Calculated properties

* Mn7FeNi8 (Fmmm), +1% uniaxial strain along [100]: PET-OMat-S (machine-learned potential) (remark: doubtful) average volume per atom 12 A^3/atom
* alpha-Pb3V2O8 (C2): PBEsol calculated band gap Eg 2.7 eV
* monoclinic NiWO4, uniaxial strain ∥ [100]: +2%: r2SCAN+rVV10 (remark: not the ground state) highest spin magnetic moment among all atomic sites 1.651 Bohr magnetons [experiment: NiWO4 (P2/c): ordered moment = 2.25 μB (for Ni, by neutron diffraction, on a single crystal)]
* Cr2VC2 (Cmcm): PBE formation energy per atom -0.2 eV/atom